DFT results

* AlB2-type ThSi<sub>2</sub>: HSE06, corrected for spin-orbit coupling formation enthalpy -0.65 eV/atom [experiment: formation enthalpy -174.1 kJ/mol (hexagonal, 298 K)]
* tetragonal Mn2Sb (space group P4/nmm): DFT-r2SCAN formation enthalpy -0.17 eV/atom [experiment: formation enthalpy -27.6 kJ/mol (powder, 298 K, high-temperature direct synthesis calorimetry)]
* Be2SiO4 (space group R-3): vdW-DF2 formation enthalpy -3.05 eV/atom [experiment: formation enthalpy -2145.6 kJ/mol (298 K)]
* scheelite SrWO4 (space group I41/a): DFT-r2SCAN formation enthalpy -2.89 eV/atom [experiment: formation enthalpy -1639 kJ/mol (298 K, Barin's thermochemical tables)]